Relaxed structures from a DFT study of Mo on Zn's site in ZnTe (F-43m)

They can include metastable forms and reference structures, such as a clean host or a free molecule. Learned potentials proposed many of the starting structures, and made any amorphous part.

A periodic cell (MoTe27Zn26, charge +4), relaxed in r2SCAN+rVV10 with forces of up to 0.12 eV/Å left:
54
Lattice="9.1221 0 -9.1221 0 9.1221 -9.1221 9.1221 9.1221 0" pbc="T T T"
Te 10.55 10.572 -16.827
Te 13.691 13.686 -16.688
Te 16.727 16.736 -16.732
Te 10.638 7.61 -13.654
Te 7.621 10.616 -13.651
Te 13.685 10.714 -13.68
Te 10.68 13.69 -13.67
Te 16.695 13.687 -13.689
Te 13.684 16.698 -13.681
Zn 6.103 6.109 -12.139
Zn 9.129 9.119 -12.117
Zn 12.13 12.154 -12.121
Te 13.679 13.684 -10.667
Te 10.626 4.591 -10.627
Te 7.602 7.601 -10.641
Te 13.65 7.603 -10.643
Te 4.591 10.615 -10.622
Te 10.638 10.631 -10.638
Te 16.792 10.596 -10.565
Te 7.61 13.637 -10.633
Te 10.645 16.736 -10.627
Zn 9.122 6.133 -9.122
Zn 6.125 9.118 -9.113
Zn 12.121 9.115 -9.132
Zn 9.12 12.123 -9.122
Mo 9.116 18.178 -9.13
Zn 5.977 3.152 -8.998
Zn 3.117 6.012 -9.01
Te 7.619 4.592 -7.617
Te 4.592 7.608 -7.603
Te 10.64 7.6 -7.604
Te 7.605 10.63 -7.606
Te 13.651 10.611 -7.624
Te 10.628 13.636 -7.614
Zn 3.054 3.051 -6.07
Zn 6.062 6.071 -6.056
Zn 12.143 6.115 -6.102
Zn 9.113 9.117 -6.123
Zn 6.121 12.155 -6.113
Zn 5.994 0.112 -5.991
Zn 8.997 3.171 -5.957
Zn 0.106 6.015 -6.008
Zn 3.152 9.029 -5.971
Te 4.557 4.543 -4.563
Te 7.603 7.605 -4.59
Te 10.62 10.613 -4.592
Zn 3.13 0.111 -3.129
Zn 6.066 3.059 -3.053
Zn 0.12 3.155 -3.147
Zn 9.021 6.023 -3.105
Zn 3.06 6.072 -3.063
Zn 5.988 9.034 -3.134
Zn 3.16 3.166 -0.126
Zn 6.011 6.019 -0.104

A periodic cell (MoTe27Zn26, charge +2, atomic moments summing to 1.7 μB), relaxed in r2SCAN+rVV10 with forces of up to 0.21 eV/Å left:
54
Lattice="9.1221 0 -9.1221 0 9.1221 -9.1221 9.1221 9.1221 0" pbc="T T T"
Te 10.611 10.635 -16.76
Te 13.674 13.668 -16.709
Te 16.664 16.683 -16.664
Te 10.644 7.609 -13.669
Te 7.612 10.638 -13.66
Te 13.682 10.665 -13.684
Te 10.659 13.667 -13.692
Te 16.71 13.672 -13.677
Te 13.683 16.707 -13.683
Zn 6.096 6.096 -12.147
Zn 9.126 9.124 -12.137
Zn 12.151 12.157 -12.146
Te 13.689 13.672 -10.653
Te 10.708 16.683 -10.695
Te 10.641 4.586 -10.641
Te 7.601 7.598 -10.643
Te 13.671 7.607 -10.644
Te 4.586 10.639 -10.633
Te 10.641 10.641 -10.641
Te 16.741 10.653 -10.618
Te 7.607 13.671 -10.637
Zn 9.122 6.112 -9.12
Zn 6.107 9.124 -9.118
Zn 12.14 9.122 -9.125
Zn 9.123 12.149 -9.121
Mo 9.112 18.142 -9.132
Zn 6.036 3.101 -9.038
Zn 3.108 6.038 -9.046
Te 7.603 4.586 -7.601
Te 4.578 7.611 -7.597
Te 10.642 7.598 -7.601
Te 7.603 10.641 -7.602
Te 13.657 10.636 -7.61
Te 10.636 13.671 -7.607
Zn 3.043 3.059 -6.075
Zn 6.07 6.088 -6.063
Zn 12.15 6.096 -6.094
Zn 9.117 9.121 -6.102
Zn 6.097 12.157 -6.094
Zn 6.019 0.096 -6.016
Zn 9.047 3.097 -6.038
Zn 0.07 6.037 -6.016
Zn 3.079 9.084 -6.042
Te 4.56 4.557 -4.562
Te 7.602 7.605 -4.568
Te 10.631 10.635 -4.582
Zn 3.107 0.095 -3.102
Zn 0.079 3.101 -3.084
Zn 9.065 6.033 -3.099
Zn 3.056 6.088 -3.054
Zn 6.043 9.085 -3.079
Zn 6.08 3.062 -3.044
Zn 3.084 3.097 -0.078
Zn 6.019 6.034 -0.064

A periodic cell (MoTe27Zn26), relaxed in r2SCAN+rVV10 with forces of up to 0.28 eV/Å left:
54
Lattice="9.1221 0 -9.1221 0 9.1221 -9.1221 9.1221 9.1221 0" pbc="T T T"
Te 10.66 10.659 -16.726
Te 13.688 13.687 -16.723
Te 16.715 16.703 -16.719
Te 10.649 7.607 -13.687
Te 7.608 10.649 -13.689
Te 13.694 10.672 -13.694
Te 10.658 13.692 -13.697
Te 16.721 13.688 -13.688
Te 13.693 16.736 -13.694
Zn 6.092 6.104 -12.169
Zn 9.131 9.141 -12.171
Zn 12.169 12.182 -12.168
Te 7.611 7.61 -10.65
Te 13.684 7.606 -10.65
Te 4.57 10.649 -10.651
Te 10.652 10.649 -10.652
Te 16.722 10.659 -10.66
Te 7.607 13.686 -10.654
Te 13.692 13.688 -10.653
Te 10.668 16.705 -10.668
Te 10.647 4.57 -10.649
Zn 6.079 3.062 -9.12
Zn 3.066 6.084 -9.12
Zn 9.128 6.098 -9.127
Zn 6.093 9.141 -9.131
Zn 12.17 9.139 -9.128
Zn 9.136 12.183 -9.135
Mo 9.129 18.221 -9.135
Te 7.606 4.568 -7.608
Te 4.572 7.611 -7.608
Te 10.647 7.61 -7.61
Te 13.684 10.648 -7.606
Te 7.614 10.651 -7.616
Te 10.651 13.686 -7.607
Zn 6.085 0.019 -6.084
Zn 3.048 3.055 -6.084
Zn 9.125 3.065 -6.08
Zn 0.016 6.08 -6.072
Zn 6.087 6.094 -6.086
Zn 12.174 6.106 -6.094
Zn 3.063 9.131 -6.073
Zn 9.13 9.14 -6.09
Zn 6.101 12.18 -6.099
Te 4.565 4.567 -4.567
Te 7.606 7.609 -4.572
Te 10.647 10.645 -4.568
Zn 3.059 0.017 -3.056
Zn 0.015 3.067 -3.058
Zn 6.089 3.056 -3.05
Zn 9.122 6.082 -3.067
Zn 6.072 9.129 -3.062
Zn 3.048 6.095 -3.047
Zn 3.061 3.068 -0.017
Zn 6.072 6.077 -0.018

A periodic cell (MoTe27Zn26, atomic moments summing to 1.6 μB), relaxed in r2SCAN+rVV10:
54
Lattice="9.1221 0 -9.1221 0 9.1221 -9.1221 9.1221 9.1221 0" pbc="T T T"
Zn 15.227 15.227 -18.24
Te 16.775 16.757 -16.766
Te 13.696 13.698 -16.725
Te 10.759 10.637 -16.581
Zn 9.132 6.099 -15.208
Zn 9.117 12.182 -15.17
Zn 15.223 18.23 -15.219
Te 10.647 7.576 -13.657
Te 7.6 10.634 -13.684
Te 13.683 10.669 -13.681
Te 10.645 13.702 -13.671
Te 16.725 13.694 -13.689
Te 13.684 16.737 -13.683
Zn 6.077 6.093 -12.161
Zn 9.124 9.129 -12.159
Zn 6.085 12.164 -12.159
Zn 12.155 12.177 -12.153
Zn 12.143 18.228 -12.145
Te 16.622 10.614 -10.77
Te 10.636 4.519 -10.618
Te 7.602 7.596 -10.64
Te 13.671 7.581 -10.642
Te 4.558 10.634 -10.645
Te 10.642 10.64 -10.641
Te 7.601 13.684 -10.644
Te 13.671 13.696 -10.638
Te 10.583 16.762 -10.601
Mo 9.127 0.188 -9.111
Zn 9.123 6.08 -9.12
Zn 6.08 9.128 -9.12
Zn 12.165 9.127 -9.122
Zn 15.183 12.145 -9.147
Zn 3.067 12.152 -9.098
Zn 9.121 12.174 -9.121
Zn 12.135 15.23 -9.128
Te 7.607 4.517 -7.627
Te 4.57 7.58 -7.605
Te 10.641 7.596 -7.604
Te 7.601 10.639 -7.603
Te 13.683 10.634 -7.6
Te 10.64 13.683 -7.602
Zn 3.038 3.043 -6.082
Zn 6.088 6.047 -6.107
Zn 12.17 6.095 -6.081
Zn 9.12 9.127 -6.081
Zn 6.09 12.176 -6.088
Zn 3.116 9.062 -6.001
Te 4.56 4.548 -4.561
Te 7.593 7.574 -4.588
Te 10.642 10.633 -4.561
Zn 6.012 9.066 -3.117
Zn 9.13 12.173 -3.063
Zn 3.034 6.049 -3.016
Zn 9.113 6.101 -3.034

A periodic cell (MoTe27Zn26, charge -2), relaxed in r2SCAN+rVV10 with forces of up to 0.26 eV/Å left:
54
Lattice="9.1221 0 -9.1221 0 9.1221 -9.1221 9.1221 9.1221 0" pbc="T T T"
Zn 12.184 12.149 -18.206
Zn 15.246 15.253 -18.187
Te 16.832 16.83 -16.867
Te 13.689 13.704 -16.717
Te 10.843 10.701 -16.484
Zn 18.156 15.251 -15.274
Zn 15.259 18.16 -15.266
Zn 15.179 12.181 -15.191
Zn 12.175 15.207 -15.186
Zn 9.14 12.172 -15.145
Te 10.617 7.54 -13.668
Te 7.587 10.617 -13.684
Te 13.668 10.657 -13.682
Te 10.649 13.714 -13.655
Te 16.715 13.684 -13.688
Te 13.682 16.749 -13.678
Zn 9.124 9.121 -12.166
Zn 15.146 9.116 -12.206
Zn 18.147 12.097 -12.157
Zn 12.162 12.181 -12.169
Zn 15.185 15.198 -12.175
Zn 12.129 6.033 -12.13
Zn 6.074 12.13 -12.143
Zn 9.159 15.252 -12.107
Zn 12.084 18.146 -12.104
Te 16.67 10.523 -10.684
Te 7.576 13.681 -10.65
Te 10.608 4.486 -10.634
Te 7.598 7.583 -10.632
Te 13.668 7.563 -10.649
Te 4.534 10.609 -10.642
Te 10.638 10.64 -10.639
Te 13.671 13.687 -10.639
Te 10.478 16.829 -10.524
Zn 15.196 12.099 -9.203
Zn 12.077 15.249 -9.208
Zn 9.115 6.041 -9.112
Zn 6.06 9.119 -9.107
Zn 12.173 9.115 -9.125
Zn 9.107 12.191 -9.121
Mo 9.227 0.296 -8.998
Te 7.59 4.49 -7.615
Te 4.555 7.54 -7.615
Te 10.627 7.586 -7.602
Te 7.589 10.638 -7.595
Te 13.683 10.624 -7.596
Te 10.635 13.685 -7.6
Zn 6.09 6.038 -6.099
Zn 9.101 9.115 -6.057
Zn 12.138 12.143 -6.093
Zn 3.114 9.009 -5.994
Te 4.547 4.526 -4.557
Te 7.576 7.564 -4.562
Te 10.634 10.621 -4.549

A periodic cell (MoTe27Zn26, charge -2, atomic moments summing to 1.4 μB), relaxed in r2SCAN+rVV10 with forces of up to 0.24 eV/Å left:
54
Lattice="9.1221 0 -9.1221 0 9.1221 -9.1221 9.1221 9.1221 0" pbc="T T T"
Zn 12.17 12.171 -18.193
Zn 15.253 15.212 -18.194
Te 16.818 16.736 -16.81
Te 13.695 13.703 -16.71
Te 10.716 10.683 -16.638
Zn 15.271 18.161 -15.269
Zn 12.179 9.124 -15.183
Zn 9.165 12.175 -15.188
Zn 15.19 12.18 -15.186
Zn 12.188 15.22 -15.182
Zn 18.201 15.207 -15.248
Te 10.636 7.572 -13.695
Te 7.6 10.632 -13.705
Te 13.686 10.646 -13.679
Te 10.661 13.704 -13.673
Te 16.708 13.707 -13.692
Te 13.684 16.775 -13.682
Zn 9.129 9.126 -12.185
Zn 6.078 12.136 -12.161
Zn 12.179 12.18 -12.175
Zn 18.197 12.173 -12.175
Zn 15.181 15.221 -12.179
Zn 12.149 6.084 -12.145
Zn 9.169 15.207 -12.119
Zn 12.095 18.161 -12.097
Te 16.655 10.674 -10.721
Te 7.591 13.661 -10.652
Te 13.668 13.708 -10.651
Te 10.638 4.535 -10.64
Te 7.601 7.601 -10.642
Te 13.697 7.573 -10.635
Te 4.534 10.63 -10.64
Te 10.648 10.638 -10.648
Te 10.543 16.739 -10.558
Zn 15.196 12.17 -9.177
Zn 12.108 15.216 -9.167
Mo 9.125 0.15 -9.117
Zn 9.123 6.069 -9.121
Zn 6.057 9.126 -9.115
Zn 12.187 9.126 -9.127
Zn 9.123 12.178 -9.12
Te 7.602 4.535 -7.607
Te 4.545 7.573 -7.607
Te 10.643 7.599 -7.602
Te 7.595 10.638 -7.596
Te 13.71 10.631 -7.607
Te 10.655 13.656 -7.588
Zn 6.096 6.084 -6.097
Zn 9.117 9.126 -6.058
Zn 12.171 12.132 -6.076
Te 4.562 4.554 -4.56
Te 7.608 7.572 -4.549
Te 10.64 10.631 -4.538
Zn 6.072 9.118 -3.053

A periodic cell (MoTe27Zn26, charge -4), relaxed in r2SCAN+rVV10 with forces of up to 0.19 eV/Å left:
54
Lattice="9.1221 0 -9.1221 0 9.1221 -9.1221 9.1221 9.1221 0" pbc="T T T"
Zn 15.311 15.311 -18.123
Te 16.924 16.963 -16.911
Te 13.696 13.699 -16.759
Te 10.834 10.617 -16.53
Zn 18.14 15.31 -15.307
Zn 15.288 18.15 -15.284
Zn 9.178 12.1 -15.224
Zn 15.189 12.209 -15.206
Zn 12.186 15.172 -15.202
Te 10.635 7.56 -13.667
Te 7.593 10.64 -13.686
Te 13.718 10.701 -13.666
Te 10.638 13.702 -13.679
Te 16.728 13.719 -13.715
Te 13.692 16.745 -13.702
Zn 9.135 9.127 -12.188
Zn 12.181 12.202 -12.185
Zn 15.187 15.182 -12.183
Zn 12.097 6.03 -12.099
Zn 9.253 15.313 -12.079
Zn 12.107 18.148 -12.113
Te 16.598 10.583 -10.81
Te 4.567 10.634 -10.668
Te 7.611 13.743 -10.655
Te 10.605 4.431 -10.633
Te 7.612 7.583 -10.644
Te 13.674 7.555 -10.628
Te 10.645 10.657 -10.646
Te 13.664 13.714 -10.638
Te 10.477 16.962 -10.475
Zn 15.202 12.084 -9.237
Zn 12.073 15.317 -9.239
Mo 9.154 0.49 -9.111
Zn 9.125 6.003 -9.138
Zn 6.065 9.123 -9.122
Zn 12.186 9.125 -9.138
Zn 3.017 12.082 -9.076
Zn 9.133 12.244 -9.122
Te 7.623 4.432 -7.657
Te 4.584 7.565 -7.613
Te 10.639 7.572 -7.623
Te 13.695 10.634 -7.604
Te 7.61 10.656 -7.612
Te 10.669 13.733 -7.595
Zn 6.152 6.026 -6.161
Zn 3.056 3.064 -6.094
Zn 9.122 9.121 -6.075
Zn 3.143 9.056 -5.979
Te 4.572 4.598 -4.562
Te 7.629 7.554 -4.587
Te 10.663 10.634 -4.575
Zn 6.018 9.042 -3.118
Zn 9.039 12.096 -3.071
Zn 6.099 3.073 -3.035

A periodic cell (MoTe27Zn26, charge -3, atomic moments summing to 0.7 μB), relaxed in r2SCAN+rVV10 with forces of up to 0.24 eV/Å left:
54
Lattice="9.1221 0 -9.1221 0 9.1221 -9.1221 9.1221 9.1221 0" pbc="T T T"
Zn 12.159 12.128 -18.178
Zn 15.287 15.274 -18.135
Te 16.889 16.88 -16.877
Te 13.695 13.703 -16.718
Te 10.823 10.663 -16.506
Zn 18.139 15.257 -15.288
Zn 15.275 18.142 -15.276
Zn 9.157 12.141 -15.177
Zn 15.178 12.188 -15.179
Zn 12.182 15.19 -15.177
Te 10.618 7.539 -13.673
Te 7.586 10.623 -13.684
Te 13.69 10.662 -13.659
Te 10.643 13.707 -13.658
Te 16.707 13.708 -13.689
Te 13.674 16.766 -13.679
Zn 9.126 9.117 -12.175
Zn 18.146 12.115 -12.168
Zn 12.175 12.192 -12.172
Zn 15.171 15.2 -12.178
Zn 12.12 6.047 -12.113
Zn 6.085 12.148 -12.138
Zn 9.21 15.27 -12.073
Zn 12.071 18.138 -12.082
Te 16.635 10.58 -10.73
Te 10.612 4.474 -10.629
Te 7.596 7.583 -10.63
Te 13.682 7.554 -10.626
Te 4.535 10.623 -10.641
Te 10.642 10.641 -10.642
Te 7.585 13.701 -10.643
Te 13.666 13.706 -10.635
Te 10.466 16.878 -10.472
Zn 15.189 12.104 -9.211
Zn 12.061 15.262 -9.219
Zn 9.112 6.027 -9.113
Zn 6.048 9.119 -9.103
Zn 12.178 9.115 -9.122
Zn 9.112 12.202 -9.119
Mo 9.176 0.382 -9.047
Te 7.594 4.473 -7.619
Te 4.549 7.542 -7.606
Te 10.628 7.578 -7.598
Te 7.59 10.641 -7.593
Te 13.69 10.625 -7.593
Te 10.642 13.689 -7.592
Zn 6.109 6.045 -6.111
Zn 12.147 12.147 -6.088
Zn 3.114 9.044 -5.984
Zn 9.105 9.118 -6.049
Te 4.553 4.546 -4.553
Te 7.599 7.554 -4.551
Te 10.639 10.629 -4.542
Zn 6.036 9.089 -3.072

A periodic cell (MoTe27Zn26, charge -1, atomic moments summing to 2.4 μB), relaxed in r2SCAN+rVV10 with forces of up to 0.26 eV/Å left:
54
Lattice="9.1221 0 -9.1221 0 9.1221 -9.1221 9.1221 9.1221 0" pbc="T T T"
Te 16.806 16.664 -16.789
Te 13.698 13.711 -16.717
Te 10.736 10.75 -16.629
Zn 15.278 18.165 -15.273
Zn 12.181 9.14 -15.198
Zn 15.206 12.181 -15.206
Te 10.652 7.597 -13.693
Te 7.605 10.634 -13.716
Te 13.69 10.656 -13.695
Te 10.67 13.715 -13.684
Te 16.712 13.715 -13.702
Te 13.689 16.777 -13.689
Zn 6.076 6.119 -12.184
Zn 12.174 6.1 -12.161
Zn 9.135 9.142 -12.185
Zn 12.181 12.182 -12.18
Zn 9.128 15.19 -12.161
Zn 12.1 18.167 -12.102
Te 16.642 10.752 -10.767
Te 7.609 7.615 -10.651
Te 4.54 10.631 -10.652
Te 10.656 10.647 -10.656
Te 7.593 13.648 -10.669
Te 13.685 13.71 -10.667
Te 10.649 4.568 -10.649
Te 13.709 7.598 -10.646
Te 10.575 16.665 -10.588
Mo 9.122 0.133 -9.134
Zn 6.07 3.08 -9.143
Zn 12.196 3.081 -9.119
Zn 9.132 6.1 -9.13
Zn 6.07 9.136 -9.125
Zn 12.189 9.14 -9.134
Zn 9.13 12.175 -9.13
Zn 6.114 15.193 -9.12
Zn 12.147 15.189 -9.138
Te 7.608 4.568 -7.612
Te 4.551 7.593 -7.613
Te 10.651 7.614 -7.61
Te 7.603 10.642 -7.605
Te 13.721 10.633 -7.61
Te 10.664 13.647 -7.591
Zn 3.067 3.011 -6.072
Zn 9.133 3.094 -6.053
Zn 6.092 6.1 -6.097
Zn 12.19 6.118 -6.077
Zn 9.126 9.137 -6.073
Zn 9.136 15.193 -6.095
Te 4.567 4.562 -4.569
Te 7.606 7.596 -4.562
Te 10.65 10.633 -4.546
Zn 6.071 3.013 -3.062
Zn 0.009 3.095 -3.087
Zn 6.076 9.139 -3.067

A periodic cell (MoTe27Zn26, charge +1, atomic moments summing to 2.5 μB), relaxed in r2SCAN+rVV10:
54
Lattice="9.1221 0 -9.1221 0 9.1221 -9.1221 9.1221 9.1221 0" pbc="T T T"
Te 13.688 13.69 -16.721
Te 16.721 16.736 -16.727
Te 10.756 10.619 -16.607
Te 10.647 7.586 -13.656
Te 7.608 10.639 -13.669
Te 13.683 10.678 -13.681
Te 10.646 13.691 -13.678
Te 16.722 13.69 -13.688
Te 13.683 16.725 -13.683
Zn 6.09 6.096 -12.153
Zn 9.127 9.126 -12.147
Zn 12.149 12.174 -12.146
Te 16.613 10.604 -10.754
Te 10.625 4.53 -10.625
Te 7.604 7.598 -10.638
Te 13.655 7.583 -10.65
Te 4.572 10.638 -10.635
Te 10.64 10.643 -10.639
Te 7.605 13.685 -10.639
Te 13.679 13.69 -10.642
Te 10.64 16.734 -10.644
Mo 9.124 0.112 -9.12
Zn 6.058 3.054 -9.105
Zn 3.059 6.086 -9.086
Zn 9.123 6.09 -9.12
Zn 6.095 9.126 -9.116
Zn 12.151 9.124 -9.126
Zn 9.123 12.168 -9.121
Te 7.618 4.529 -7.617
Te 4.587 7.586 -7.594
Te 10.639 7.598 -7.605
Te 7.604 10.643 -7.604
Te 13.67 10.637 -7.609
Te 10.638 13.684 -7.605
Zn 6.06 0.055 -6.055
Zn 3.04 3.054 -6.082
Zn 6.092 6.044 -6.091
Zn 0.033 6.085 -6.061
Zn 12.157 6.096 -6.087
Zn 9.117 9.124 -6.093
Zn 6.096 12.173 -6.094
Zn 9.109 3.059 -6.049
Zn 3.13 9.055 -5.988
Te 4.56 4.548 -4.561
Te 7.595 7.583 -4.588
Te 10.634 10.637 -4.574
Zn 3.065 0.054 -3.063
Zn 0.016 3.055 -3.066
Zn 9.093 6.081 -3.06
Zn 5.992 9.051 -3.131
Zn 6.083 3.054 -3.036
Zn 3.03 6.044 -3.029
Zn 3.069 3.057 -0.013
Zn 6.063 6.082 -0.03

A periodic cell (MoTe27Zn26, charge -1, atomic moments summing to 0.9 μB), relaxed in r2SCAN+rVV10:
54
Lattice="9.1221 0 -9.1221 0 9.1221 -9.1221 9.1221 9.1221 0" pbc="T T T"
Zn 12.104 12.101 -18.156
Zn 15.207 15.23 -18.093
Te 10.537 10.501 -16.85
Te 16.818 16.847 -16.805
Te 13.686 13.649 -16.705
Zn 9.213 12.087 -15.283
Zn 9.094 6.146 -15.241
Zn 12.127 9.227 -15.248
Zn 15.239 12.184 -15.162
Zn 12.202 15.212 -15.18
Te 10.664 7.619 -13.684
Te 13.723 10.627 -13.658
Te 7.612 10.665 -13.685
Te 10.682 13.629 -13.712
Te 16.764 13.696 -13.656
Te 13.697 16.752 -13.67
Zn 6.089 6.094 -12.156
Zn 9.13 9.139 -12.174
Zn 9.283 15.197 -12.186
Zn 9.1 3.002 -12.097
Zn 12.184 6.125 -12.13
Zn 15.298 9.305 -12.074
Zn 12.214 12.177 -12.14
Te 10.674 4.559 -10.626
Te 7.617 7.607 -10.632
Te 13.708 7.649 -10.584
Te 10.651 10.65 -10.635
Te 4.564 10.662 -10.639
Te 7.65 13.714 -10.616
Te 13.708 13.692 -10.608
Te 10.551 16.82 -10.57
Te 16.941 10.556 -10.422
Zn 12.119 15.258 -9.152
Zn 9.135 6.073 -9.111
Zn 6.073 9.136 -9.119
Zn 12.171 9.166 -9.073
Zn 15.263 12.12 -9.146
Zn 9.16 12.191 -9.086
Te 7.62 4.553 -7.578
Te 4.56 7.611 -7.591
Te 10.659 7.596 -7.585
Te 7.614 10.645 -7.596
Te 13.692 10.677 -7.578
Te 10.659 13.714 -7.58
Zn 6.115 0.005 -6.118
Zn 3.062 3.093 -6.057
Zn 6.111 6.115 -6.07
Zn 9.169 9.16 -6.067
Te 4.584 4.6 -4.538
Te 7.667 7.626 -4.537
Te 10.663 10.677 -4.548
Zn 6.103 3.082 -3.026
Zn 12.122 9.123 -3.006
Mo 7.684 7.694 -1.433

A periodic cell (MoTe27Zn26, charge -1, atomic moments summing to 2.5 μB), relaxed in r2SCAN+rVV10:
54
Lattice="9.1221 0 -9.1221 0 9.1221 -9.1221 9.1221 9.1221 0" pbc="T T T"
Zn 12.081 12.082 -18.169
Te 10.518 10.482 -16.86
Te 16.757 16.763 -16.867
Te 13.662 13.599 -16.696
Zn 12.123 9.238 -15.251
Zn 9.202 12.074 -15.298
Zn 15.251 12.184 -15.162
Zn 12.189 15.184 -15.179
Te 10.694 7.605 -13.692
Te 7.619 10.592 -13.733
Te 13.714 10.656 -13.658
Te 10.671 13.595 -13.713
Te 16.749 13.768 -13.701
Te 13.672 16.758 -13.693
Zn 6.08 6.136 -12.164
Zn 9.149 9.121 -12.182
Zn 6.075 12.049 -12.175
Zn 9.129 3.164 -12.13
Zn 12.207 12.183 -12.124
Zn 9.206 15.058 -12.14
Zn 15.326 9.484 -12.048
Te 10.725 4.627 -10.615
Te 7.622 7.617 -10.627
Te 4.516 10.594 -10.631
Te 10.698 10.595 -10.633
Te 7.609 13.527 -10.638
Te 13.66 13.768 -10.621
Te 10.496 16.761 -10.62
Te 13.795 7.603 -10.547
Te 16.97 10.832 -10.402
Zn 6.113 3.161 -9.126
Zn 9.156 6.108 -9.1
Zn 2.96 6.166 -9.115
Zn 6.066 9.122 -9.101
Zn 12.239 9.135 -9.066
Zn 9.159 12.081 -9.091
Zn 6.115 15.062 -9.036
Te 4.557 7.604 -7.56
Te 10.684 7.615 -7.566
Te 7.615 10.595 -7.552
Te 13.721 10.712 -7.598
Te 10.639 13.677 -7.606
Te 7.638 4.622 -7.535
Zn 0.009 6.165 -6.157
Zn 15.224 9.087 -6.171
Zn 3.064 3.091 -6.062
Zn 6.116 6.137 -6.005
Zn 9.181 9.132 -6.011
Te 4.608 4.56 -4.524
Te 7.696 7.6 -4.459
Te 10.647 10.713 -4.529
Zn 3.135 6.144 -3.015
Zn 12.073 9.092 -3.024
Mo 7.671 7.955 -1.452

A periodic cell (MoTe27Zn26, charge -2), relaxed in r2SCAN+rVV10:
54
Lattice="9.1221 0 -9.1221 0 9.1221 -9.1221 9.1221 9.1221 0" pbc="T T T"
Zn 12.14 12.135 -18.162
Zn 15.271 15.283 -18.056
Te 10.588 10.569 -16.794
Te 16.913 16.934 -16.825
Te 13.721 13.689 -16.701
Zn 18.189 15.275 -15.269
Zn 15.249 18.207 -15.281
Zn 12.149 9.219 -15.225
Zn 9.212 12.127 -15.24
Zn 15.242 12.181 -15.164
Zn 12.197 15.216 -15.176
Te 10.659 7.604 -13.691
Te 7.603 10.647 -13.698
Te 10.673 13.68 -13.662
Te 16.769 13.695 -13.655
Te 13.698 16.757 -13.669
Te 13.741 10.634 -13.633
Zn 6.09 6.096 -12.156
Zn 9.142 9.146 -12.182
Zn 12.184 6.107 -12.141
Zn 18.197 12.095 -12.082
Zn 12.208 12.179 -12.133
Zn 9.312 15.271 -12.112
Zn 12.088 18.209 -12.117
Zn 15.325 9.323 -12.046
Te 7.592 13.722 -10.666
Te 10.666 4.551 -10.634
Te 7.622 7.613 -10.626
Te 13.73 7.6 -10.633
Te 4.554 10.649 -10.648
Te 10.654 10.647 -10.626
Te 13.711 13.695 -10.601
Te 10.538 16.918 -10.47
Te 16.989 10.53 -10.377
Zn 15.28 12.094 -9.173
Zn 12.096 15.272 -9.178
Zn 9.143 6.068 -9.103
Zn 6.067 9.146 -9.106
Zn 12.217 9.112 -9.124
Zn 9.107 12.228 -9.142
Te 7.614 4.547 -7.585
Te 4.558 7.6 -7.593
Te 10.662 7.605 -7.587
Te 7.626 10.646 -7.594
Te 13.69 10.659 -7.599
Te 10.64 13.703 -7.603
Zn 3.038 3.065 -6.084
Zn 6.106 6.1 -6.068
Zn 9.128 9.111 -6.03
Te 4.564 4.568 -4.561
Te 10.646 10.66 -4.553
Te 7.616 7.593 -4.522
Zn 6.093 3.059 -3.04
Mo 7.6 7.603 -1.52

A periodic cell (MoTe27Zn26, charge -2, atomic moments summing to 1.7 μB), relaxed in r2SCAN+rVV10:
54
Lattice="9.1221 0 -9.1221 0 9.1221 -9.1221 9.1221 9.1221 0" pbc="T T T"
Zn 12.108 12.115 -18.146
Te 10.532 10.527 -16.836
Te 16.845 16.842 -16.82
Te 13.705 13.676 -16.718
Zn 9.219 12.116 -15.263
Zn 18.207 15.261 -15.261
Zn 15.25 18.204 -15.277
Zn 12.12 9.228 -15.247
Zn 15.226 12.19 -15.161
Zn 12.196 15.206 -15.172
Te 10.677 7.594 -13.688
Te 7.617 10.628 -13.719
Te 13.71 10.642 -13.652
Te 10.637 13.685 -13.67
Te 16.754 13.715 -13.664
Te 13.689 16.762 -13.671
Zn 6.082 6.107 -12.152
Zn 9.148 9.138 -12.186
Zn 9.091 3.046 -12.091
Zn 12.232 6.122 -12.129
Zn 15.324 9.34 -12.073
Zn 6.1 12.106 -12.148
Zn 12.195 12.199 -12.149
Zn 9.175 15.205 -12.095
Te 10.695 4.581 -10.629
Te 7.62 7.621 -10.627
Te 13.732 7.648 -10.588
Te 4.526 10.632 -10.633
Te 10.683 10.626 -10.637
Te 7.626 13.557 -10.622
Te 13.687 13.718 -10.61
Te 10.535 16.851 -10.53
Te 16.948 10.636 -10.426
Zn 6.154 3.043 -9.171
Zn 12.079 15.26 -9.161
Zn 9.15 6.085 -9.112
Zn 6.058 9.139 -9.102
Zn 12.218 9.15 -9.083
Zn 9.151 12.12 -9.095
Zn 6.171 15.182 -9.05
Te 7.627 4.575 -7.578
Te 4.544 7.597 -7.587
Te 10.677 7.609 -7.586
Te 7.609 10.625 -7.566
Te 13.719 10.689 -7.588
Te 10.644 13.684 -7.595
Zn 3.068 3.084 -6.063
Zn 6.122 6.123 -6.06
Zn 9.176 9.143 -6.05
Te 7.644 7.653 -4.552
Te 4.609 4.571 -4.534
Te 10.659 10.689 -4.54
Zn 12.084 9.092 -2.999
Mo 7.686 7.76 -1.433
